Crystal & Symmetry & Case & Theory & Remark & Result & measured \\
\hline
C$_5$RuSe$_5$ & C2/c & - & r2SCAN+rVV10+SOC & - & calculated E$_g$ (direct) 1.375 eV & - \\
As$_3$Ca$_7$O$_2$ & I4/mmm & - & GGA-PBEsol & - & DOS near E$_F$ (about ±0.4 eV) 0.450 states/eV per atom; polycrystalline shear modulus in the Voigt-Reuss-Hill approximation 34.85 GPa; VRH Young's modulus 87.46 GPa; elastic tensor component C$_{11}$ 112.8 GPa; elastic tensor component C$_{12}$ 35.46 GPa; elastic tensor component C$_{13}$ 38.00 GPa & - \\
Fe2Hf3Si4 & C2/m & - & PET-OMat-S (machine-learned potential) & - & formation energy per atom -0.71 eV/atom & - \\
Ba$_4$Bi$_2$Se & I4/mmm & - & r²SCAN & - & m$_h$* (harmonic average over directions) 0.363 m_e & - \\
CdI2-type palladium ditelluride & - & +1.5% [0001]/[1$\bar{1}$00] shear strain & r²SCAN & - & avg. NN distance r$_{NN}$ 2.712 Å; shortest Te–neighbor distance in the first coordination shell 2.712 Å; first-shell Te bond distance (max.) 2.723 Å & - \\
CuEuFS & P4/nmm & +2% uniaxial deformation along [001] & GGA-PBEsol & - & magnetic moment per atom 1.75 Bohr magnetons per atom & - \\
Y2MnCu4As3 & P-4m2 & - & HSE & - & DOS near E$_F$ (about ±0.2 eV) 0.219 states/eV per atom; spin polarization near the Fermi level -31.76 %; highest spin moment of any atom 4.270 μ_B & - \\
BaLa$_2$O$_4$ & Fd$\bar{3}$m & - & GGA-PBEsol & - & calculated energy gap 3.47 eV & - \\
CoCu$_3$Ni & Imm2 & +5.4% [001]/[010] shear strain & SOGGA & - & magnetic moment per atom 0.39 Bohr magnetons per atom & - \\
As2O3 & R3m & - & r2SCAN+D3(BJ) & - & cell volume per atom 18.0 Å³ per atom & As2O3 (P21/c): volume 15.41 Å³/atom (diffraction) \\
Ga$_5$Ru$_4$Zn & P4/mmm & - & HSE & - & cell volume per atom 13.8 Å³ per atom & - \\
CaSe$_2$Y & R$\bar{3}$m & ε$_{biax}$ = +4.5% in the (0001) plane & vdW-DF2 & - & cell volume per atom 28.0 Å³ per atom & - \\
CuFe$_4$Ge$_2$Ir & P$\bar{4}$m2 & - & GGA-PBEsol & - & formation energy per atom -0.05 eV/atom & - \\
AgLiO$_4$Sr$_2$ & P4/mmm & - & SevenNet-l3i5 (machine-learned potential) & - & frequency of the lowest Γ-point optical mode (negative values denote imaginary frequencies) 86.48 1/cm & - \\
calcium selenite (CaSeO$_3$) & P2$_1$/c & ε$_{biax}$ = +1.5% in the (010) plane & r²SCAN & doubtful & m$_h$* (harmonic average over directions) 3.665 m_e & - \\
ScZrP2 & P4/mmm & - & r²SCAN & - & crystal density 4.421 g cm⁻³; avg. NN distance r$_{NN}$ 2.646 Å & - \\
ordered HfSSe$_{0.5}$Te$_{0.5}$ & Cm & - & LDA & - & DOS near E$_F$ (about ±0.2 eV) 0.091 states/eV per atom & - \\
C$_2$SiTi & R3m & - & r²SCAN & - & unit-cell parameter a 3.186 Å; unit cell dimension c 63.89 Å; crystal density 3.547 g cm⁻³; avg. NN distance r$_{NN}$ 1.938 Å & - \\
Ge$_2$Hf$_2$Ta & P4/mbm & - & PET-OMat-S (machine-learned potential) & - & polycrystalline shear modulus in the Voigt-Reuss-Hill approximation 86.76 GPa; VRH Young's modulus 219.1 GPa; elastic tensor component C$_{11}$ 275.6 GPa; elastic tensor component C$_{12}$ 105.8 GPa; elastic tensor component C$_{13}$ 105.8 GPa; elastic tensor component C$_{33}$ 210.9 GPa & - \\
Ba$_2$BiLi$_2$Sb & P$\bar{6}$m2 & +4.5% [0001]/[11$\bar{2}$0] shear strain & r²SCAN & doubtful & electron band mass 0.38 m_e & - \\
sodium lanthanum oxide (NaLaO$_2$) & I4$_1$/amd & - & MACE-MPA-0 (machine-learned potential) & - & formation energy per atom -2.83 eV/atom & - \\
Co2Ag & I4/mmm & - & GGA-PBEsol & - & frequency of the lowest Γ-point optical mode (negative values denote imaginary frequencies) 123.7 1/cm & - \\
mercury sulfide (HgS) & R3m & - & HSE & - & calculated energy gap 0.45 eV & HgS (trigonal): band gap 2.0 eV (approximate value) \\
ordered Mg$_{0.2}$Hg$_{0.4}$Zn$_{0.4}$Te & C222$_1$ & - & HSE & - & calculated energy gap 1.16 eV & - \\
MoSi$_2$V$_2$ & P4/mbm & - & BEEF-vdW & - & cell volume per atom 13.6 Å³ per atom & - \\
AuCuInNi & P4$_2$22 & - & LDA (VWN) & - & DOS near E$_F$ (about ±0.4 eV) 0.427 states/eV per atom & - \\
YSc4GaN6 & P3m1 & on the lattice of YSc4InN6 & GW (G0W0@HSE06) & - & calculated E$_g$ (direct) 2.355 eV & - \\
ordered LaAl$_{0.75}$In$_{0.25}$ & C2/m & - & rVV10 & doubtful: it includes the strain energy of another functional's geometry & formation energy per atom -0.41 eV/atom & - \\
Cd2Pb3S3Se2 & Imm2 & - & PET-OMAD-S (machine-learned potential) & - & cell volume per atom 31.9 Å³ per atom & - \\
MoNb$_7$ & I4/mmm & - & OFR2 & - & DOS near E$_F$ (about ±0.2 eV) 1.302 states/eV per atom & - \\
C13H6F3I2N & P212121 & at 2 GPa & HSE06+D3 & - & electron band mass 3.20 m_e & - \\
Co3Ge2S2 & R-3m & - & PET-OMat-S (machine-learned potential) & - & polycrystalline shear modulus in the Voigt-Reuss-Hill approximation 64.04 GPa; VRH Young's modulus 160.3 GPa; elastic tensor component C$_{11}$ 183.9 GPa; elastic tensor component C$_{12}$ 68.16 GPa; elastic tensor component C$_{13}$ 63.85 GPa; elastic tensor component C$_{33}$ 210.1 GPa & - \\